First-principles data

Ca₃Ga₃Si₂SbO₁₄ (P321, No. 150), biaxially strained by -1.5% in the (0001) plane
functional: SevenNet-l3i5 (machine-learned potential)
E(ε) − E(0): 2.997 meV per atom
average in-plane stress (σxx + σyy)/2 (tensile > 0): -2.560 GPa

Lu₅TiZn₆ (Immm, No. 71), fixed Y₅TiZn₆ cell
functional: DFT (r2SCAN)
bulk modulus B0: 57 GPa

CsNaPdSe₂ (Imm2, No. 44)
functional: DFT (PBEsol)
mean atomic volume: 28.2 Å³/atom

Mn₁₃Co₂ (C2/m, No. 12)
functional: DFT (r2SCAN)
remark: doubtful
mean atomic volume: 13.6 Å³/atom

TiRhCoGa (F-43m)
functional: PET-OMat-S (machine-learned potential)
E_f: -0.66 eV atom⁻¹

ZrTi2N3 (I4/mmm), -1.5% uniaxial strain along [110]
functional: PBEsol+DMFT
largest long-lived d-shell local moment in the paramagnetic state: 0.084 μ_B
largest instantaneous d-shell moment m_inst: 1.440 μ_B
effective mass enhancement: 1.177

Xe (Im3̄m, No. 229)
functional: MGGAC
me*: 0.48 m₀

ordered ScSbSe₁.₅Te₁.₅ (Pm, No. 6), at a pressure of 4 GPa
functional: r2SCAN+D3(BJ)
lattice parameter a: 6.845 angstrom
b lattice parameter: 3.949 angstrom
cell parameter along the c axis: 9.790 angstrom
volumetric mass density: 6.170 g/cm3
mean nearest-neighbour (NN) spacing: 2.724 angstrom
minimum first-shell coordination distance d_min of Te: 2.698 angstrom

GeSe₂ (P4₁2₁2, No. 92), [100], [001] shear strain component = +3%
functional: hybrid DFT (HSE06)
theoretical band gap: 1.97 eV
expt.: unstrained GeSe2 (P21/c): band gap 2.74 eV (at an unstated temperature)

Sr3Zn2Sn2 (Immm)
functional: PET-MAD-S 1.6 (machine-learned potential)
mean atomic volume: 30.8 Å³/atom

Ir₃CuAl₆ (P3m1, No. 156)
functional: DFT (r2SCAN)
mean atomic volume: 15.4 Å³/atom

UPtSn (P6̄2m, No. 189), +1.5% uniaxial deformation along [11̄00]
functional: HISS
net magnetization: 1.04 μB/atom

NaBa₂Fe₂N₃ (C2/c, No. 15)
functional: DFT (r2SCAN)
remark: doubtful
E_f: -0.57 eV atom⁻¹

Mg₂ZnBN₃ (P6₃/mmc, No. 194)
functional: DFT (PBEsol)
remark: without LO-TO splitting
highest phonon wavenumber at q = 0 (without LO–TO splitting): 1835 1/cm

TaV₄W₅ (P4/mmm, No. 123)
functional: DFT (PBEsol)
bulk modulus B0: 263 GPa

SrCdO₂ (P4/mmm, No. 123)
functional: vdW-DF2
bulk modulus B0: 90 GPa

Ti₂S (P6₃/mmc, No. 194)
functional: DFT (PBEsol)
theoretical band gap: 0.00 eV
expt.: Ti2S (Pnnm): band gap 0 eV (metallic, no gap)

PoCl₂ (Fm3̄m, No. 225)
functional: DFT (r2SCAN)
DOS within ~0.2 eV of EF: 1.093 states/eV per atom
mean Fermi speed: 4.397 10⁵ m/s
E − E(P4/mmm): 192.9 meV per atom

Pt₃AlNi₄ (Pmm2, No. 25)
functional: MACE-MPA-0 (machine-learned potential)
E_f: -0.27 eV atom⁻¹

Mg3TaSe4 (Cmmm)
functional: MACE-MPA-0 (machine-learned potential)
mean atomic volume: 20.1 Å³/atom

A15 Nb₃Si, +2.4% biaxial (111) strain at constant perpendicular cell length
functional: vdW-DF2
optical reflectance for 589 nm light: 59.29 %
refractive index at a wavelength of 589 nm: 3.787
extinction coefficient k at 589 nm: 3.780
refractive index at a wavelength of 193 nm: 1.638
extinction coefficient k at 193 nm: 3.082

Cs₃RbOI₂ (Immm, No. 71), +2% biaxial (001) strain at constant perpendicular cell length
functional: HLE16
theoretical lowest direct band-gap energy E_dir: 2.435 eV

Mg₂Sc₂Hf (I4/mmm, No. 139)
functional: DFT-LDA
remark: doubtful: it includes the strain energy of another functional's geometry
E_f: -0.02 eV atom⁻¹

CuCd₂GaSe₄ (Pmn2₁, No. 31)
functional: hybrid DFT (HSE06)
E_onset (α = 10 μm⁻¹): 2.852 eV
optical reflectance for 589 nm light: 22.90 %
refractive index at a wavelength of 589 nm: 2.789
refractive index at a wavelength of 193 nm: 2.212
extinction coefficient k at 193 nm: 1.823